## AgCrTaO5 (C2/c, #15)
PBE+U results
largest atomic spin magnetic moment: 1.970 μ_B

## TiVO4 (P21/m), -1.5% biaxial strain in the (100) plane
PBE+U results
largest atomic spin magnetic moment: 1.004 μ_B

## Sr2VIrO6 (C2/m, #12)
r²SCAN results
largest atomic spin magnetic moment: 0.000 μ_B

## H4MnO2BrCl (Cm, #8)
GGA-PBE results
largest atomic spin magnetic moment: 4.114 μ_B

## Ti3VCo8 (R3m, #160)
GGA-PBE results
largest atomic spin magnetic moment: 0.720 μ_B

## Mn2CoBGe (I4/mcm, #140)
GGA-PBE results
largest atomic spin magnetic moment: 1.390 μ_B

## NaLiMn4S8 (F-43m, #216), biaxially strained by -1% in the (110) plane
GGA-PBEsol results
largest atomic spin magnetic moment: 2.514 μ_B
strain energy per atom: 0.918 meV atom⁻¹
avg. in-plane stress (+ = tension): -0.806 GPa

## NaMnBi (P4/nmm, #129)
GGA-PBE results
largest atomic spin magnetic moment: 3.714 μ_B
measured: ordered moment = 4.5 μB (powder, for Mn, 16 K, neutron diffraction)

## MnSO4 (Cmcm)
PBE+U results
largest atomic spin magnetic moment: 4.670 μ_B
measured: ordered moment = 4.8 μB (for Mn, 4.2 K, neutron powder diffraction)

## Cr3Au9B5 (Amm2, #38)
GGA-PBE results
largest atomic spin magnetic moment: 3.040 μ_B

## CrVO3 (R32, #155)
PBE+U results
remark: doubtful: the run may have ended in a false, metastable or unconverged electronic or spin state
largest atomic spin magnetic moment: 2.791 μ_B

## Co22B6Sb (Fm-3m, #225)
GGA-PBE results
largest atomic spin magnetic moment: 1.950 μ_B

## Ca2FeO3Cl, 2D slab, under an in-plane biaxial strain of +2%
GGA-PBEsol results
largest atomic spin magnetic moment: 3.287 μ_B

## rutile-type NiF2
GGA-PBE results
largest atomic spin magnetic moment: 1.677 μ_B
measured: ordered moment = 2 μB (tetragonal, for Ni, 23 K)

## calcite-type VBO3 (R-3c)
TPSS results
largest atomic spin magnetic moment: 1.864 μ_B

## Cs4Cr2O5 (C2/c, #15)
PBE+U results
largest atomic spin magnetic moment: 2.810 μ_B

## MnGaNbO5 (C2/c, #15)
r²SCAN results
largest atomic spin magnetic moment: 4.560 μ_B

## Cu2CoSnS4 (Fmm2, #42), +1% axial strain in the [010] direction
GGA-PBEsol results
largest atomic spin magnetic moment: 1.820 μ_B
strain energy per atom: 0.436 meV atom⁻¹
σ_uniaxial (tensile > 0): 0.863 GPa

## rhombohedral LaFeO3
GGA-PBE results
largest atomic spin magnetic moment: 3.625 μ_B
measured: LaFeO3 (Pnma): ordered moment = 4.6 μB (for Fe)

## MoO2 (Fm-3m), on the lattice of RhO2
GGA-PBEsol results
largest atomic spin magnetic moment: 1.773 μ_B

## LiMg6CrO8 (P4/mmm)
GGA-PBE results
largest atomic spin magnetic moment: 2.758 μ_B

## LiMnO2 (P2/c), +3% shear strain between [001] and [010]
PBE+U results
largest atomic spin magnetic moment: 3.689 μ_B
measured: LiMnO2 (Pmmn): ordered moment = 3.69 μB (for Mn, at 11 K, by neutron diffraction, on a powder)

## FeCl2 (C2/m, #12), +1% axial strain in the [010] direction
GGA-PBEsol results
remark: not the ground state
largest atomic spin magnetic moment: 3.365 μ_B
measured: unstrained FeCl2 (hexagonal, R-3m): ordered moment = 4.4 μB (for Fe, neutron diffraction)

## Cd3MnAs2I2 (P3m1), +2% uniaxial strain along [1-100]
HSE results
largest atomic spin magnetic moment: 4.459 μ_B